Within optB88-vdW//rev-vdW-DF2, adsorbed H atom on Si-precovered Rh(211), Si precoverage 20.6 × 10¹⁴ cm⁻² (surface cell area 1.07 nm²) (remark: the same calculation in rev-vdW-DF2 missed its lab check on clean surfaces; the surface itself rearranges; the layer rearranges into a lower form than its reference) is found to have a formation energy E_f with respect to gaseous H2 of -0.31 eV and a change in adsorbate binding energy from the clean surface (positive = weakened, negative = strengthened) of 0.21 eV.
Ta on the Hf site (Ta_Hf) in ferroelectric orthorhombic hafnium dioxide (total spin moment of 2 μB in the -1 charge state and 1 μB in the -2 charge state) was studied in r²SCAN (remark: one charge is never the lowest (negative U); such energies were too low in their lab check), where its vertical optical ionization energy, electron to the conduction band, initial charge state -2 equals 2.05 eV and its vertical emission energy for radiative hole capture at charge state -2 equals 2.89 eV.
interstitial In in a bond-switching model of normal-density amorphous SiO2 (total cell charge 0, mean over cells of the lowest-energy site) was studied in r²SCAN (remark: the glass is a bond-switching model), where its Bader charge of In equals 0.17 e and its total spin magnetic moment equals 1 Bohr magnetons.
Within PBE0-D3(BJ)//ωB97X-D3(BJ), the gas-phase electron-impact dissociative ionization InF2 + e⁻ → F⁺ + InF + 2e⁻ (remark: not checked against measurements) is found to have a minimum energy thermochemically required for the reaction at 0 K of 19.96 eV.
The etch step (*O)3Si(OH) + HF(g) → (*O)2SiF(OH) + *OH (HF breaking the Si-O back bond) on amorphous SiO2 with 1.4 free OH per nm² (at the Si that starts bonded to O at 1.62, O at 1.64, O at 1.64 and O at 1.66 Å, whose 1.64 Å bond breaks, 1.45 nm² cell) was studied in r²SCAN+rVV10 (remark: not checked against measurements; one patch of a glass that a learned potential made; one site of one small amorphous model; the surface is metastable, as it has a lower form), where its relative energy of the product (separated reactants = 0) equals -0.16 eV and its reaction energy from separated reactants to product at the most favorable site found equals -2.32 eV.
Within r²SCAN, a-InGaZnO4 (cooled at 270 K/ps) with interstitial O (at a site where it rests at charge 0 as a peroxide ion, with O bonded to In at 2.18 Å, In at 2.21 Å, and O bonded to In at 2.11 Å) (remark: a learned potential made the glass; not checked against measurements, and a related check on crystals missed; one site in one model) is found to have a charge-state transition level (-2/0) referenced to the VBM of 0.75 eV.
The reaction Ru(EtCp)(NC4H4) → Ru(EtCp)* + NC4H4* (Ru(EtCp)(NC4H4) = (ethylcyclopentadienyl)(pyrrolyl)ruthenium) on bare Ru(0001) (1.01 nm² cell, gas at 10 Pa) was studied in transition-state theory on optB88-vdW//r²SCAN+rVV10 (remark: r2SCAN+rVV10 missed its lab check on sticking probabilities; a higher saddle may lie on the way; crowded by its periodic images; the adsorbed molecule has a nearly broken bond), where its log10 of the surface reaction rate constant relative to the adsorbed state, k in s⁻¹, T = 250 °C equals 6.6.
Within PBEsol ΔSCF on r²SCAN+rVV10 geometries, a C atom (bonded to H, O and 2 C) of intact adsorbed AlMe2(OiPr) on clean C54-TiSi2(001) (adsorbed at an areal density of 0.64/nm²) (remark: not checked against measurements; the thin slab distorts; the surface is metastable, as it has a lower form; a bond of the surface opens) is found to have a core-level C 1s binding-energy shift (relative to C bonded to H, O and 2 C in gaseous AlMe2(OiPr), after adding the adsorbate-free surface's work function) of -1.19 eV.
Within transition-state theory on r²SCAN+rVV10, the reaction Si-H* + MoO2Cl2 → Si-MoO2Cl* + HCl (ligand exchange on a hydrogen-ended surface) on Si(111):H with one H bonded to each outermost Si (1.15 nm² surface cell) (remark: not checked against measurements) is found to have a log10 of the reaction rate per free site in s⁻¹ from the gas at 1 Torr and 100 °C of -14.5, a log10 of the reaction rate per free site in s⁻¹ from the gas at 1 Torr and 200 °C of -11.2, a log10 of the reaction rate per free site in s⁻¹ from the gas at 1 Torr and 300 °C of -9.0, a log10 of the reaction rate per free site in s⁻¹ from the gas at 1 Torr and 400 °C of -7.4, a log10 of the surface reaction rate constant in s⁻¹, starting from the adsorbed state, at 100 °C of -6.2 and a log10 of the surface reaction rate constant in s⁻¹, starting from the adsorbed state, at 200 °C of -2.3.
Within HSE06 on r²SCAN+rVV10 geometries, vacancy-compensated Fe-doped Pca2₁ Hf0.5Zr0.5O2, Fe on 6.25% of cation sites and vacancies on 1.56% of O sites (σ = 0, Hf15Zr15Fe2O63 SQS (one configuration), homogeneous P reversal through Pbcm, O anions traversing the metal planes) is found to have a computed electronic band gap (at the transition state) of 3.7 eV.
polar o-phase Hf0.5Zr0.5O2 (Pca2_1) doped with Y on 6.25% of cation sites, with 1.56% of the O sites vacant for charge compensation and a further 1.56% vacant uncompensated (fully relaxed, single Hf15Zr15Y2O62 SQS) was studied in r²SCAN+rVV10, where its O effective coordination number equals 3.4 and its mean bond length around O equals 2.138 Å.
the gas-phase reaction HfCl4(OH2) → HfCl4 + H2O was studied in a collision-limit estimate on PBE0-D3(BJ) (remark: not checked against measurements), where its log10 k_∞ (s⁻¹), upper bound, 200 °C equals 9.9, its log10 k_∞ (s⁻¹), upper bound, 300 °C equals 10.9 and its log10 k_∞ (s⁻¹), upper bound, 400 °C equals 11.6.
Within r²SCAN+rVV10, the reaction Si-H + H2O → Si-OH + H2 of one molecule with one Si-H bond in amorphous SiC:H with a hydrogen content of 42 at.% (simulation cell Si40C44H60) (scissile bond 1.49 Å, one site picked for a low-lying TS, Si reaction center bound to H (1.49 Å), C (1.85 Å), C (1.93 Å) and C (1.97 Å), departing H bound to 1 Si) (remark: barely checked against measurements; the glass is a bond-switching model; probably about 0.2 eV too low, to judge by coupled cluster on molecules) is found to have a TS energy (relative to the isolated molecule and bare glass) of 1.15 eV and a barrier to reaction from the molecule's energetically most favourable state beside the bond of 1.44 eV.
Within r²SCAN+rVV10, vacancy-compensated Y-doped Pca2₁ HfO2, Y on 6.25% of cation sites and vacancies on 1.56% of O sites (Hf30Y2O63 SQS (one configuration), (111) film, in-plane strain +3% biaxial, single domain, long axis labelled 1, polarization axis labelled 3 with its sense taken from the fluorite parent) (remark: not checked against measurements; functionals disagree widely) is found to have a clamped-film piezoelectric coefficient d33,f along the film normal of 0.95 pm/V.
the gas-phase reaction SbF → Sb + F was studied in CCSD(T)//PBE0-D3(BJ), where its bond-breaking enthalpy at 298 K equals 388.5 kJ mol⁻¹.
gaseous GaBr3(NHMe2) (name: tribromo(dimethylamine)gallium) was studied in binary-encounter-Bethe (BEB) theory on Hartree-Fock orbitals with an ωB97M-V threshold (remark: not checked against measurements), where its total cross section for ionization by electron impact at 100 eV equals 20.7 Å², its total cross section for ionization by electron impact at 200 eV equals 16.1 Å², its total cross section for ionization by electron impact at 500 eV equals 9.44 Å² and its total cross section for ionization by electron impact at 1000 eV equals 5.76 Å².
Within a collision-limit estimate on ωB97M-V//PBE0-D3(BJ), the gas-phase reaction [InH2(OMe)]2 → 2 InH2(OMe) (remark: not checked against measurements) is found to have a log10 k_∞ (s⁻¹), upper bound, 200 °C of -3.8, a log10 k_∞ (s⁻¹), upper bound, 300 °C of 0.2 and a log10 k_∞ (s⁻¹), upper bound, 400 °C of 3.0.
Within B3LYP-D4/C-PCM, the first transition state in the aqueous cleavage of the Si-Cl bond of SiCl(OH)2-Cl by HF (3 further explicit waters, etchant at 1 mol/L, associative path; at this point: Si-F forms and 2 H transfers) is found to have a Si-Cl bond distance (bond to the leaving group) of 2.076 Å, a magnitude of the unstable-mode frequency of 219 cm⁻¹, a forming Si–F bond distance of 2.282 Å and an angle of the bond being formed to the leaving-group bond of 84 degrees.
Within r²SCAN, an O atom (bonded to 2 Ga; to 1 In and 2 Ga without the defect; 3.49 Å from the defect) at an O vacancy (charge +2; the missing O was bonded to 1 In and 2 Ga; nearest metals In at 2.1 Å, Ga at 2.6 Å, Ga at 2.7 Å, Zn at 3.2 Å and In at 3.3 Å) in In-Ga-Zn oxide (amorphous, 2:1:1 metal atomic ratio) (remark: not checked against measurements; a learned potential made the glass; without the cell's charged background, about 0.2 eV higher per unit of positive charge; with the core hole its sign may differ) is found to have an initial-state O 1s core-level binding energy shift relative to the O average in the defect-free film of -0.22 eV and an initial-state contribution to the O 1s binding energy shift, referenced to the same atom with no defect present of -0.11 eV.
the aqueous cleavage of the Si-O bond of SiF3-OGe(OH)3 (a cluster model of SiGe's oxide) by HF (3 further explicit waters, etchant at 1 mol/L, associative path) was studied in ωB97M-V/C-PCM//B3LYP-D4 (remark: this method missed its lab check; in ωB97M-V/SMD it lies below a neighboring minimum, so is no barrier from that side), where its free energy of the H-transfer transition state TS4 relative to the isolated reactants at 25 °C equals 22.6 kJ mol⁻¹.
Within PBEsol, a substitutional Au impurity (Au_Cu) in fcc copper (remark: this method missed its lab check) is found to have a V_rel of 6.6 Å^3, a dE_f/dε for biaxial strain in the (111) plane, tension positive of -89 meV/% and a slope of defect formation energy vs. axial tensile strain, uniaxial stress in the [100] direction of -12 meV/%.
adsorbed Cl atoms on the Ni-terminated δ-Ni2Si(100) facet (b < a < c setting) (surface cell area 1.05 nm²) was studied in RPBE//rev-vdW-DF2 (remark: not checked against measurements; the surface itself rearranges), where its mean formation energy per adsorbate at 9.6 per nm², against Cl2(g) equals -1.11 eV.
Within RPBE on rescaled rev-vdW-DF2 geometries, Sn in place of one Ru atom 1.3 Å below the Al-terminated RuAl(100) surface (remark: the same calculation in rev-vdW-DF2 missed its lab check on pure metals; metastable, as the impurity lies lower away from the site) is found to have an energy change on replacing one ruthenium atom with tin (source: solid α-tin, sink: solid ruthenium) of 2.59 eV and a segregation energy relative to the equivalent site 4.3 Å below the surface (negative if this site is favored) of 1.25 eV.
Within HSE06 on r²SCAN geometries, an O atom (bonded to 2 Ga and 1 Zn; 3.62 Å from the defect) (the higher in coupling of 2 such) at interstitial H (charge -1; as a hydroxyl; nearest metals Ga at 2.4 Å, Zn at 2.6 Å, In at 2.9 Å, Zn at 3.0 Å and Zn at 3.0 Å) in amorphous In-Ga-Zn oxide (In:Ga:Zn = 1:3:2) (remark: such values missed their lab check; a learned potential made the glass; metals trap two of the electrons, and in HSE06 such forms are almost never as stable as charge +1; includes a lasting rearrangement of the glass) is found to have a C_Q(¹⁷O) of 6.06 MHz.
Within r²SCAN+rVV10, Lu-substituted TiO2 in the brookite phase (2 Lu replacing Ti, 1 O vacancy, 16-f.u. cell) (most stable configuration found, fully relaxed cell) (remark: this method missed its lab check; the rutile cell can't hold a distortion that may lower it; these methods wrongly put other TiO2 phases below rutile; the brookite cell's phonons weren't tested) is found to have an energy relative to rutile of -16.0 meV per formula unit.
A substitutional Pb impurity (Pb_C) in C (carbon) (space group Fd-3m, no. 227) was studied in r²SCAN, where its d_NN(Pb–C) at q = +1 equals 1.91 Å, its distance of the Pb atom from the lattice site, charge +1 equals 0.02 Å, its d_NN(Pb–C) at q = 0 equals 1.91 Å and its distance of the Pb atom from the lattice site, charge 0 equals 0.01 Å.
Within rev-vdW-DF2, a (110) slab of NiAl (nickel monoaluminide) (space group Pm-3m, no. 221) (remark: not checked against measurements) is found to have a WF of 4.9 eV. Measurements on it find a work function of 4.8 eV (single crystal, (110) face).
Within binary-encounter-Bethe (BEB) theory on Hartree-Fock orbitals with an ωB97M-V threshold, gaseous Co(allyl)(CO)2 (name: (allyl)dicarbonylcobalt) (remark: not checked against measurements; its ionization threshold is unsure; Hartree-Fock's electronic state may differ from DFT's) is found to have a total cross section for ionization by electron impact at 50 eV of 14.0 Å², a total cross section for ionization by electron impact at 70 eV of 15.5 Å², a total cross section for ionization by electron impact at 100 eV of 15.7 Å², a total cross section for ionization by electron impact at 200 eV of 13.4 Å², a total cross section for ionization by electron impact at 500 eV of 8.46 Å² and a total cross section for ionization by electron impact at 1000 eV of 5.31 Å².
Within r²SCAN+rVV10 on rescaled rev-vdW-DF2 geometries, Ni-doped Pt(111) (one substitutional Ni in the topmost layer) (remark: the same calculation in rev-vdW-DF2 missed its lab check on pure metals; reference state: magnetic, but relaxed without spin) is found to have a segregation energy relative to the equivalent site 4.6 Å below the surface (negative if this site is favored) of 0.61 eV.
the reaction 3 MoO2Cl2(g) + 5 Si2Cl6(g) + 6 H2(g) → Mo3Si(s) + 9 SiCl4(g) + 6 H2O(g) was studied in ωB97M(2) with measured sublimation enthalpies and rev-vdW-DF2's formation energy of the solid (remark: the same calculation in ωB97M-V missed its lab check), where its ΔH_298K for the reaction equals -7.42 eV.
Within HSE06, a B–O defect pair (B_C–O_i) in 4H-silicon carbide (4H polytype, charge +2, spin 1/2, on the quasi-cubic site of C, about Cs symmetry, nucleus: C with 4 Si at 1.86 to 1.91 Å, 3.13 Å from the atom with the most spin, mean of 2 alike) is found to have an isotropic ¹³C hyperfine coupling constant of 5.46 MHz, a ¹³C anisotropic hyperfine parameter b (A∥ = a + 2b) of 4.06 MHz, a net spin within the atom's Voronoi cell of 0.035 electrons, a s-orbital spin population in the atom's PAW sphere of 0.001 electrons and a spin-up minus spin-down p occupation in the atom's PAW sphere of 0.020 electrons.
Within vdW-DF2, AlMe2Cl adsorbed on bare TiN(111), ending in Ti (coverage 1.08 per nm², reacted: split into AlCH3 (on Ti), CH3 (on Ti) and Cl (on Ti), 1 Al-C and 1 Al-Cl bonds opened) (remark: the same calculation in r2SCAN+rVV10 missed its lab check; counts from the monomer, though the vapour can be largely dimers; other products may be lower) is found to have a reaction energy for chemisorption from the gas, with reaction at the surface (negative = exothermic) of -3.84 eV.